Simulation summary

[DFT (LDA)] InBiTe2 (R-3m): ΔHf = -0.23 eV/atom
[MGGAC] Sc4BC (P-4m2), 2 + 2 superlattice: electronic DOS in a window of about ±0.4 eV centered on the Fermi energy = 0.733 states/eV per atom
[r2SCAN+D3(BJ)] zinc blende ZnS (F-43m): volume = 19.3 Å^3/atom [experiment: volume = 19.84 Å³/atom (diffraction)]
[DFT (r2SCAN)] Cr2C (I4/mcm): volume = 8.9 Å^3/atom
[PET-MAD-S 1.6 (machine-learned potential)] Ag2ScInS4 (I-4), (1+1) SL: incompressibility = 54 GPa
[r2SCAN+rVV10] CsNiS2 (R-3m): net spin moment = 0.25 Bohr magnetons per atom
[DFT (r2SCAN)] LaScAg2Cd2P4 (P3m1), (2+2) SL: volume = 20.9 Å^3/atom
[DFT-PBEsol] MoIrCo2 (Amm2): volume = 12.3 Å^3/atom